Simulation summary

| crystal | symmetry | case | functional | remark | result | measured |
|---|---|---|---|---|---|---|
| Ba5Sr2 | R-3m | (11-20) surface plane, film 10.2 angstroms in thickness | r2SCAN+D4 | - | surface energy 0.37 J/m2 | - |
| Zr3C2O | C2/m | F substituting for O, 1 in 6 | r2SCAN+rVV10 | - | substitution energy E_sub 1.30 eV | - |
| H4AlInCl10 | P1 | - | rev-vdW-DF2 | - | theoretical bandgap 3.32 eV | - |
| CrNi5 | P4/mmm | - | SevenNet-l3i5 (machine-learned potential) | - | bulk modulus K 220 GPa | - |
| BaMoO4 | I41/amd | S substituting for O, 1 in 32 | r2SCAN meta-GGA | - | theoretical widest gap in the density of states around E_F 3.422 eV; theoretical ε(lowest unoccupied) − ε(highest occupied) 3.422 eV | BaMoO4 (I41/a): optical gap = 4.43 eV (at an unstated temperature, by optical absorption, on a single crystal) |
| Zr2TiGe2 | P4/mbm | (100) surface, 10.4 Å film | r2SCAN meta-GGA | - | surface energy 2.28 J/m2 | - |
| Mg2CuTeO6 | P1 | neutral Mg vacancy (6-fold site), 30-atom cell | r2SCAN meta-GGA | - | maximum local spin moment 0.884 μB | - |
| ordered Rb0.5Li0.5Cl | P4/nmm | (100) surface plane, film 7.1 angstroms in thickness | WC | - | E_vac − E_CBM 1.57 eV | - |
| Au6PdTi | C2/m | zinc on the palladium site (Zn_Pd), 1 of 4 replaced | DFT (PBEsol) | - | substitution energy E_sub -0.23 eV | - |
| AuCoO2 | R-3m | neutral gold-on-cobalt antisite defect (Au_Co), 28 atoms per supercell | HSE06 hybrid DFT | doubtful: the run may have ended in a false, metastable or unconverged electronic or spin state | theoretical widest gap in the density of states around E_F 0.756 eV; theoretical ε(lowest unoccupied) − ε(highest occupied) 0.000 eV | - |
| Cu3Ni4Zn | I4/mmm | (100) surface plane, film 4.0 angstroms in thickness | DFT (PBEsol) | - | spin polarisation in the vicinity of the Fermi level -61.81 %; maximum local spin moment 0.363 μB | - |
| As3Ga5NP | Cm | (010) surface plane, film 3.8 angstroms in thickness | SG4 | - | ionisation energy 5.42 eV | - |
| B1 indium(III) phosphide | - | tungsten on the indium site (W_In), 6.25% W substitution | r2SCAN meta-GGA | - | density of states N(E) averaged over approximately E_F ± 0.4 eV 0.341 states/eV per atom | - |
| As2Ba2Pt | C2/m | (010) surface plane, film 8.5 angstroms in thickness | WC | doubtful: it includes the strain energy of another functional's geometry | surface energy 0.90 J/m2 | - |
| WMoSe2Te2 | P-3m1 | As substituting for Te (site 2 of 2), 1 in 16 | HLE17 | - | theoretical widest gap in the density of states around E_F 0.348 eV; theoretical ε(lowest unoccupied) − ε(highest occupied) 0.000 eV | - |
| Ca4Mg | I4/m | neutral calcium vacancy (V_Ca), Ca-rich case, periodic cell with 25 atoms | HSE06 hybrid DFT | doubtful: it includes the strain energy of another functional's geometry | energy of formation 1.00 eV | - |
| η-Mn3N2 | I4/mmm | (101) surface, 5.4 Å film | r2SCAN meta-GGA | not the ground state; doubtful: the run may have ended in a false, metastable or unconverged electronic or spin state | magnetic moment per atom 1.56 μB per atom | - |
| Hf2Nb3TiC6 | C2/m | - | r2SCAN meta-GGA | - | theoretical bandgap 0.00 eV | - |
| Ga3Ge2NiSc3 | P-62m | (10-10) surface plane, film 5.7 angstroms in thickness | r2SCAN meta-GGA | - | density of states N(E) averaged over approximately E_F ± 0.2 eV 0.349 states/eV per atom | - |
| ordered Zr0.25Ti0.75N | I4/mmm | oxygen on the nitrogen site (O_N) (next to 4 Ti and 2 Zr), 1 of 16 replaced | DFT (PBEsol) | - | substitution energy E_sub -1.63 eV | - |
| RhTa2Zr2 | I4/mmm | (110) surface plane, film 7.0 angstroms in thickness | BEEF-vdW | - | density of states N(E) averaged over approximately E_F ± 0.2 eV 1.190 states/eV per atom | - |
| CdInSbSe | R3m | (11-20) surface, 13.4 Å film | TASK | - | E_vac − E_CBM 3.48 eV | - |
| magnesium germanide | P-62m | (10-10) surface plane, film 18.5 angstroms in thickness | rVV10 | doubtful: it includes the strain energy of another functional's geometry | surface energy 0.85 J/m2 | - |
| Y2RhSi2 | C2/m | (010) surface, 6.3 Å film | WC | - | density of states N(E) averaged over approximately E_F ± 0.2 eV 0.833 states/eV per atom | - |